DFT results

formula	space group	method	remark	volume [Å³/atom]	experiment
alpha-Bi2Mo3O12	-	r²SCAN+D4	-	13.9	volume 13.99 Å³/atom (diffraction)
galaxite (MnAl2O4)	-	revPBE+D3	D3 may have made this false	9.9	-
beta-AgI	P6_3mc, no. 186	RPBE	-	39.2	volume 34.03 Å³/atom (diffraction)
MnP-type PtGe	Pnma	PBE	-	16.9	volume 16.08 Å³/atom (diffraction)
α-MoO3	Pnma	vdW-DF3-opt2	-	12.7	volume 12.69 Å³/atom (diffraction)
cubic Cs2TeI6	Fm-3m, no. 225	HSEsol	-	43.8	-
monoclinic Sr2CaWO6	-	PBE+D3	-	13.9	volume 13.84 Å³/atom (293 K, diffraction)
TlGaTe2	I4/mcm	vdW-DF2	-	36.4	volume 30.48 Å³/atom (diffraction)
pyrochlore La2Hf2O7	Fd-3m, no. 227	vdW-DF2	-	15.2	-
monoclinic La2O2(SO4)	C2/c, no. 15	PBEsol	-	13.5	-
fluorite-type TbO2	-	MACE-MPA-0 (a learned potential that was trained on PBE), at its own relaxed structure and not DFT's	in space group I4/mmm	13.8	volume 11.81 Å³/atom (diffraction)
hcp Dy	-	BEEF-vdW	-	31.8	volume 31.52 Å³/atom (diffraction)
cubic GaMo4S8	-	revTPSS	-	17.8	volume 17.77 Å³/atom (diffraction)
PtSe2	P-3m1	r²SCAN+D4	-	21.6	volume 20.18 Å³/atom (diffraction)
cubic HfRh3	Pm-3m, no. 221	vdW-DF3-opt2	-	15.0	volume 14.96 Å³/atom (diffraction)
zinc-blende InSb	F-43m	rVV10	-	36.9	volume 33.85 Å³/atom (diffraction)